With r2SCAN, we obtain for Pd5AgSn3 (space group P63/mcm) a volume of 17.1 Å³ per atom.
Calculations on Hg24Cd7TiSe32 (space group Cm) with r2SCAN+rVV10 yield a volume of 28.9 Å³ per atom.
With r2SCAN, we obtain for rhombohedral Pt₃Mg₂Si (space group R3̄m) a volume of 16.0 Å³ per atom.
With r2SCAN+rVV10, we obtain for NaZnSb (space group P63/mmc) a volume of 25.2 Å³ per atom. Measurements on NaZnSb (P4/nmm) find a volume of 24.61 Å³/atom (diffraction).
With HSE06, we obtain for orthorhombic GaCa₂SbN₄ (space group Pmn2₁) a volume of 15.3 Å³ per atom.
With r2SCAN+rVV10, we obtain for CuTaO3 (space group C2/m) a volume of 13.3 Å³ per atom.
Calculations on rhombohedral Mg₄Se₃S (space group R3m) with HSE06 yield a volume of 25.5 Å³ per atom.
Calculations on Y3Cu9Al2 (space group Immm) with r2SCAN+rVV10 yield a volume of 15.8 Å³ per atom.
With r2SCAN, we obtain for monoclinic NiBa₂ (space group C2/m) a volume of 45.0 Å³ per atom.
With r2SCAN+rVV10, we obtain for hexagonal Zr₃Sc (space group P6₃/mmc) a volume of 23.3 Å³ per atom.
Calculations on Ruddlesden-Popper Hf₂Sr₃O₇ (space group Cmc2₁) with r2SCAN yield a volume of 14.6 Å³ per atom.
Calculations on tetragonal ZrSb₂ (space group I4/mcm) with r2SCAN yield a volume of 24.4 Å³ per atom. Experimentally, ZrSb2 (Pnnm) has a volume of 24.13 Å³/atom (diffraction).